With DFT-HSE06, we obtain for ZrNa₂TeO₆ (R3̄) a theoretical VBM–CBM gap of 4.72 eV.
With AM05, we obtain for Sc₄RhAg₃ intermetallic (P4/mmm) (remark: doubtful: it includes the strain energy of another functional's geometry) an E_f of -0.45 eV/atom.
With DFT-r2SCAN, we obtain for Sr4TaVN2O6 (Amm2) (remark: doubtful) a direction-averaged hole mass m_h (harmonic mean) of 1.161 m0.
Calculations on Hf2Cu2GaSiAs2 (P-4m2) with HISS yield a density of states within about 0.2 eV of the Fermi energy of 0.161 states/eV per atom.
With PET-MAD-S 1.6 (machine-learned potential), we obtain for Zr3Ir2RhIn3 (P-62m) an E_f of -0.75 eV/atom.
With DFT-HSE06, we obtain for Li10SiP2Se12 (P42mc) (-1% uniaxial strain along [100]) (remark: doubtful) a direction-averaged hole mass m_h (harmonic mean) of 2.640 m0.
Calculations on hcp Nb (P6₃/mmc) with DFT-r2SCAN yield an atomic volume of 18.5 Å^3/atom. Measurements on Nb (Im-3m) find a volume of 18.07 Å³/atom (diffraction).
Calculations on C₆H₆N₄O₂ (P1̄) (at 4 GPa) with r2SCAN+D3(BJ)-ATM (remark: doubtful) yield a direction-averaged hole mass m_h (harmonic mean) of 4.168 m0.
With RPA@r2SCAN, we obtain for COSe (R3m) an E_f of -0.37 eV/atom.
With PBEsol+SOC, we obtain for TaAu₅ intermetallic (P4/mmm) a density of states within about 0.2 eV of the Fermi energy of 0.463 states/eV per atom.
Calculations on scandium oxide (ScO₃) (Cmcm) with BLYP yield an atomic volume of 10.5 Å^3/atom.
With DFT-PBEsol, we obtain for CaIn2Sb (P4/mmm) a density of states within about 0.2 eV of the Fermi energy of 0.440 states/eV per atom.
With DFT-PBEsol, we obtain for cesium mercury tin sulfide (Cs₂HgSnS₄) (C2) a direction-averaged hole mass m_h (harmonic mean) of 1.739 m0.
Calculations on VAl₃C₂P₂ (P3̄m1) with DFT-HSE06 yield an E_f of -0.19 eV/atom.
Calculations on Y2SnC (P63/mmc) with DFT-PBEsol (remark: without LO-TO splitting) yield an ω_max(Γ) of 492 1/cm.
Calculations on C₆H₈O₂ (C2/c) (at 8 GPa) with PET-OMat-S+D3(BJ) (machine-learned potential) (remark: without LO-TO splitting) yield an ω_max(Γ) of 3191 1/cm.
Calculations on manganese titanium chloride (MnTiCl₆) (R3̄) (+1.12% shear strain between [11-20] and [0001]) with DFT-HSE06 yield a theoretical VBM–CBM gap of 2.80 eV.
With DFT-r2SCAN, we obtain for CsKAl₂Pb₂ intermetallic (P4mm) (on the lattice of CsKIn2Pb2) a mean nearest-neighbour distance of 3.234 Å and an avg. NN distance at the Al site (4 neighbors) of 2.978 Å.
With DFT-r2SCAN, we obtain for PtRhNiAl3 (P4mm) (-2.4% uniaxial strain along [110]) an atomic volume of 13.1 Å^3/atom.
With DFT-HSE06, we obtain for yttrium copper fluoride (YCuF₆) (R3̄m) a magnetization M of 0.25 μB/atom.
With MS-PBEl, we obtain for Rh7Au (Fm-3m) a density of states within about 0.2 eV of the Fermi energy of 1.448 states/eV per atom.
Calculations on LiVOsSn intermetallic (F4̄3m) with r2SCANh yield an atomic volume of 14.6 Å^3/atom.
With DFT-r2SCAN, we obtain for magnesium cadmium mercury telluride (MgCdHg₂Te₄) (P4mm) a calculated density of 7.734 g/cm³, a mean nearest-neighbour distance of 2.984 Å, an a-axis length of 4.234 Å, a unit-cell edge length c of 12.56 Å and an avg. NN distance at the Te site (6 neighbors) of 3.044 Å.
Calculations on Mo₃NbCN₃ (P3m1) with DFT-PBEsol yield an atomic volume of 10.1 Å^3/atom.
Calculations on Ag₉Al₅Zn intermetallic (R3) with BEEF-vdW yield a density of states within about 0.4 eV of the Fermi energy of 0.299 states/eV per atom.
With Stillinger-Weber (force field), we obtain for Hg₂Cd₂SeTe₃ (Ima2) a Voigt–Reuss–Hill shear modulus of 18.18 GPa, a modulus of elasticity (Hill average) of 48.01 GPa, a highest zone-center phonon frequency of the computed cell of 215.2 1/cm, an energy per atom referenced to the Amm2 atomic arrangement of 9.774 meV atom⁻¹, a Poisson's ratio from the Hill-averaged bulk and shear moduli of 0.320 and a longitudinal sound velocity v_l (polycrystalline) of 3.139 km s⁻¹.
Calculations on Sc5Co4Cu (P4/mmm) with SevenNet-0 (machine-learned potential) yield a Voigt–Reuss–Hill shear modulus of 33.15 GPa, a modulus of elasticity (Hill average) of 91.51 GPa, an elastic stiffness constant C11 of 172.2 GPa, an elastic stiffness constant C12 of 110.9 GPa, an elastic stiffness constant C13 of 106.7 GPa and an elastic stiffness constant C33 of 157.6 GPa.
Calculations on tantalum carbide (Ta₃C) (Cmcm) with PET-OMat-S (machine-learned potential) yield an E_f of -0.09 eV/atom.
With WC, we obtain for manganese ruthenium gallium nitride (Mn₂RuGaN) (P4/mmm) (remark: doubtful: it includes the strain energy of another functional's geometry) an E_f of -0.31 eV/atom.
Calculations on cesium potassium silver antimonide (Cs₃K₂AgSb₂) (R3̄m) with evGW0@PBEsol yield a theoretical VBM–CBM gap of 1.84 eV.
With DFT-PBEsol, we obtain for MnPt₄CoNi₃ intermetallic (Imm2) (+3% biaxial strain in the (001) plane, other dimensions held) a magnetization M of 0.92 μB/atom.
Calculations on VAu (P21/m) with DFT (LDA) (remark: doubtful: the k-mesh, or the interpolation on it, may be too coarse) yield a density of states within about 0.2 eV of the Fermi energy of 0.793 states/eV per atom.